Computed values

* orthorhombic osmium sesquisilicide (#60): r2SCAN, corrected for spin-orbit coupling energy of formation -0.42 eV per atom [lab value: formation enthalpy -49.5 kcal/mol (298 K)]
* monoclinic potassium chlorate: vdW-DF2 calculated band gap 5.04 eV [lab value: band gap 8.0 eV (reflection and photoemission yield spectra)]
* rhombohedral silver orthoperiodate (#167): r2SCAN+D3 lattice constant a 5.855 Å, lattice constant c 32.499 Å [lab value: a = 5.937, c = 32.147 Å (diffraction)]
* cubic V4GaS8: r²SCAN net moment 0.38 μB per atom [lab value: saturation moment per atom 0.062 μB]
* palladium: r²SCAN volume 15.0 Å³ per atom [lab value: volume 14.71 Å³/atom (diffraction)]
* kalininite (zinc thiochromite): r2SCAN, at 300 K with vibrations volume 18.0 Å³ per atom [lab value: volume 17.72 Å³/atom (diffraction)]
* CeB6 (Pm-3m): optB86b-vdW lattice constant a 4.112 Å [lab value: a = 4.14 Å (CaB6 type (D21))]
* diaspore (AlO(OH)) (Pnma): r2SCAN0 calculated least direct gap 9.06 eV
* fluorite-type SrCl2 (Fm-3m): AM05 isotropic shear modulus 14.3 GPa, isotropic Young's modulus 37.7 GPa, isotropic Poisson's ratio 0.318, elastic constant C11 68.5 GPa, elastic constant C12 17.5 GPa, elastic constant C13 17.5 GPa [lab value: shear modulus 14.34 GPa (fluorite, single crystal, 300 K, isotropic Hill average from single-crystal elastic constants, ultrasonic pulse), Poisson's ratio 0.292, C11 70.2 GPa, C12 16.4 GPa]
* rock-salt LaSe (Fm-3m): r2SCANh energy of formation -2.30 eV per atom [lab value: formation enthalpy -398.5 kJ/mol (298.15 K, derived from measured atomisation enthalpy, Knudsen effusion mass spectrometry)]
* B1 rubidium bromide: r2SCAN0 TO phonon at Γ 88.5 cm⁻¹ [lab value: zone-centre TO phonon 88 cm⁻¹ (infrared reflectivity oscillator fit)]
* perovskite potassium magnesium fluoride (#221): r2SCAN+D3 highest phonon at Γ with LO-TO splitting 579 cm⁻¹
* tetragonal TiAg2Cs2S4 (#132): PBE0 calculated band gap 3.16 eV [lab value: band gap 2.44 eV (optical absorption)]
* orthorhombic potassium chromate (#62): PBE+U (remark: the highest of several in any direction) LO phonon at Γ 956 cm⁻¹
* orthorhombic lithium manganese phosphate (#62): GGA-PBE spin moment of Mn 4.13 μB [lab value: ordered moment 4.29 μB (olivine, for Mn)]
* Ba2HgS5 (Pnma): r2SCANh lattice constant a 12.228 Å, lattice constant b 8.718 Å, lattice constant c 8.423 Å [lab value: a = 12.19, b = 8.677, c = 8.371 Å (293 K, diffraction, on the paper's own axes)]